First-principles data

compound & symmetry & case & expt. & theory & computed band gap [eV] \\
\hline
Cd1 S1 & P6$_3$mc, No. 186 & lattice parameters set to CdSe values & unstrained Cd1 S1 (P63mc): band gap = 2.42 eV & r²SCAN & 1.29 \\